DFT results

formula & space group & system & measured & method & remark & result \\
\hline
TiVZn$_{4}$ & P4/mmm, #123 & - & - & DFT-HSE06 & - & calculated band gap 0.00 eV \\
Ba$_{6}$Bi$_{3}$IBr$_{2}$ & C2/m, #12 & at the lattice parameters of Sr$_{6}$Bi$_{3}$IBr$_{2}$ & - & SevenNet-l3i5 (machine-learned potential) & - & lowest q = 0 optical phonon frequency ν$_{opt}$ (minus sign if imaginary) 39.64 1/cm \\
B$_{4}$N$_{3}$P & Cm, #8 & biaxial ε$_{∥}$ = -1.5%, (001) plane & - & GFN1-xTB (tight binding) & - & ΔE vs. the undeformed cell 7.136 meV/atom; mean in-plane stress σ$_{∥}$ (positive = tensile) -10.57 GPa \\
V$_{5}$Mo & P2/m, #10 & - & - & DFT-r2SCAN & - & density of states within about 0.4 eV of the Fermi energy 1.319 states/eV per atom; highest Γ-point phonon frequency of the simulation cell 292.5 1/cm \\
CsAcS$_{2}$ & R-3m, #166 & - & - & DFT-PBEsol & - & calculated band gap 2.52 eV \\
Sc4S3O3 & C2 & - & - & DFT-r2SCAN & - & mean atomic volume 17.2 A^3/atom \\
ordered SrTe$_{0.25}$Se$_{0.75}$ & R-3m, #166 & - & - & DFT-PBEsol & - & lowest q = 0 optical phonon frequency ν$_{opt}$ (minus sign if imaginary) 57.19 1/cm; ⟨ε$_{∞}$⟩ 5.659; mean long-wavelength refractive index 2.379; extraordinary minus ordinary refractive index -0.010 \\
CsRbTe & F-43m, #216 & - & - & PET-OMAD-S (machine-learned potential) & - & mean atomic volume 53.4 A^3/atom \\
ZnIn$_{6}$SnN$_{8}$ & P-42m, #111 & - & - & DFT-r2SCAN & without LO-TO splitting & ω$_{max}$(Γ) 632 1/cm \\
NiAs-type SnCu & P6$_{3}$/mmc, #194 & - & volume = 19.33 Å³/atom (diffraction) & PET-OMat-S (machine-learned potential) & - & mean atomic volume 19.4 A^3/atom \\
PdNiSi$_{4}$ & R-3m, #166 & - & - & DFT (LDA) & - & formation energy per atom -0.35 eV/atom \\
Cd$_{2}$ZnSeTe$_{2}$ & I-4m2, #119 & at the lattice parameters of Hg$_{2}$ZnSeTe$_{2}$ & - & DFT-r2SCAN & without LO-TO splitting & ω$_{max}$(Γ) 183 1/cm \\